Calculated properties

formula, symmetry, system, theory, remark, result, observed
Na2Zn3Te4 (sodium zinc telluride), P-43m, -, MACE-MPA-0 (machine-learned potential), -, volume 31.5 Å³ per atom, -
SnGe3O8, R-3, -, DFT-PBEsol, -, formation energy -1.63 eV per atom, -
LuTaO4 (lutetium tantalum oxide), Pmn2_1, -, SevenNet-l3i5 (machine-learned potential), -, formation energy -3.19 eV per atom, -
NaCa2Ta3O10 (sodium calcium tantalum oxide), P4/mmm, -, DFT (r2SCAN), -, mean electron effective mass 0.43 electron masses, -
In3AlN4, P-43m, on the lattice of Ga3AlN4, DFT-PBEsol, -, static dielectric constant 9.2, -
AgNaB2Se4, I422, at 4 GPa, DFT-PBEsol, -, lattice constant a 7.008 Å; lattice constant c 5.511 Å; density 5.746 g/cm³; mean distance to the nearest neighbour 2.237 Å; shortest distance from Ag to its first shell of neighbours 2.756 Å; longest distance from Ag to its first shell of neighbours 2.987 Å, -
MoSSe, -, 2D sheet, HSE06@PBE, -, computed smallest direct gap 1.963 eV, -
GaInAsSb, R3m, -2% uniaxial strain along [0001], PET-OMat-S (machine-learned potential), -, volume 29.9 Å³ per atom, -
Cu2GaAlO4, P-3m1, -1% biaxial strain in the (0001) plane, SevenNet-l3i5 (machine-learned potential), -, "energy relative to the unstrained cell 1.888 meV/atom; mean in-plane stress, positive in tension -2.855 GPa", -
Pb2ZrTaO6 (lead zirconium tantalum oxide), P4/mmm, at 8 GPa, DFT (r2SCAN), -, density of states within about 0.2 eV of the Fermi level 0.427 states/eV per atom, -
InAlO3 (indium aluminum oxide), R3, -, HSEsol, -, computed band gap 3.82 eV, -
Cu2HgSnS4, I-42m, -, WC, -, volume 21.2 Å³ per atom, -
GeSi2N4, R3m, +1.2% uniaxial strain along [1-100], GFN1-xTB (tight binding), -, "energy relative to the unstrained cell 1.723 meV/atom; uniaxial stress, positive in tension 4.776 GPa", -
MgTiO3, R-3c, at 6 GPa, MACE-MPA-0 (machine-learned potential), -, volume 10.2 Å³ per atom, MgTiO3 (R-3) at ambient pressure: volume 10.25 Å³/atom (diffraction)
inverse spinel SnMg2O4, Imma, -, HSE06@PBE, -, computed band gap 4.17 eV, -
YSc3Al3N7, R3m, +2.4% biaxial strain in the (0001) plane, DFT-PBEsol, -, strain normal to the (0001) plane -0.952 %, -
LaCrGe3 (lanthanum chromium germanide), P6_3/mmc, -1% biaxial strain in the (0001) plane, PW91, -, net magnetic moment 0.27 μB per atom, "unstrained LaCrGe3 (hexagonal, P63/mmc): saturation moment per atom 0.25 μB"
Zn3SeTe2, P-3m1, on the lattice of Sn3SeTe2, DFT-PBEsol, -, density of states within about 0.2 eV of the Fermi level 0.568 states/eV per atom, -
NaCl-type BaSe, -, -0.75% biaxial strain in the (001) plane, GW (G₀W₀@PBE), -, computed band gap 3.00 eV, "unstrained BaSe (NaCl type, Fm-3m): band gap 3.42 eV (single crystal, 2 K, indirect, X conduction band to Γ valence band)"
AlZr2N MAX phase, -, +2.4% biaxial strain in the (0001) plane, DFT-PBE, -, "density of states within about 0.2 eV of the Fermi level 0.397 states/eV per atom; energy relative to the unstrained cell 16.20 meV/atom; mean in-plane stress, positive in tension 6.210 GPa", -
diamond (C), -, -, PBE+D3(BJ), -, computed band gap 4.28 eV, "band gap 5.4 eV (diamond, 298 K)"
W4S5Te3, P3m1, +2% uniaxial strain along [1-100], SevenNet-0+D3(BJ) (machine-learned potential), -, volume 20.1 Å³ per atom, -
TiMo2NbO8, Cmmm, at 4 GPa, DFT-PBE, -, lattice constant a 6.866 Å; lattice constant b 6.723 Å; lattice constant c 5.784 Å; density 5.730 g/cm³; mean distance to the nearest neighbour 1.982 Å; mean distance from the Mo site to its 6 nearest neighbours 2.032 Å, -
MgLi2 intermetallic, Fd-3m, "+2% biaxial strain in the (001) plane, other dimensions held", DFT-PBEsol, -, mean distance to the nearest neighbour 2.938 Å; shortest distance from Mg to its first shell of neighbours 3.245 Å; longest distance from Mg to its first shell of neighbours 3.422 Å, -
TiCrO4 (titanium chromium oxide), Pmn2_1, -, DFT (r2SCAN), -, density of states within about 0.4 eV of the Fermi level 0.158 states/eV per atom; spin polarisation near the Fermi level 100 %; largest spin moment on one atom 1.755 μB, -
columbite TiO2, -, -, vdW-DF-C09, without LO-TO splitting, highest zone-center phonon frequency 815 cm⁻¹, "TiO2 (rutile, P42/mnm): highest zone-centre phonon 826 cm⁻¹ (B2g, highest Raman-active mode)"
MgCuPCl, P4/mmm, -, DFT-PBE, -, density of states within about 0.2 eV of the Fermi level 0.683 states/eV per atom, -
Hf3SnO8 (hafnium tin oxide), P-43m, -, DFT-PBE, -, computed band gap 3.81 eV, -
SrLiMnAs2, I-4m2, -, WC, -, net magnetic moment 0.76 μB per atom, -
B2 AuLu, Pm-3m, -, DFT (r2SCAN), -, density of states within about 0.2 eV of the Fermi level 0.456 states/eV per atom; mean Fermi velocity 7.897 10⁵ m/s, -
B1 LaSe, -, at 6 GPa, rev-vdW-DF2, -, density of states within about 0.2 eV of the Fermi level 0.492 states/eV per atom; mean Fermi velocity 8.516 10⁵ m/s, -
Zr2Fe3Ge (zirconium iron germanide), P6_3/mmc, -1.2% biaxial strain in the (0001) plane, DFT (LDA), -, "density of states within about 0.4 eV of the Fermi level 0.806 states/eV per atom; spin polarisation near the Fermi level -14.20 %; largest spin moment on one atom 1.324 μB; energy relative to the unstrained cell 4.874 meV/atom; mean in-plane stress, positive in tension -4.710 GPa", -